Q: What does r2SCAN+D3(BJ)-ATM give for AgRhS2 (P-3m1) (with the lattice vectors of NaRhS2) (remark: doubtful)?
A: The mean electronic dielectric constant ε_∞ is 19.08 and the static refractive index n(0) averaged over directions is 4.368.

Q: What does HISS give for PtTe (R-3m) (+1.6% (0001) biaxial strain)?
A: The calculated band-gap energy is 0.0 eV.
When unstrained PtTe (R-3m) is measured, the band gap is 0 eV (a metal, no gap).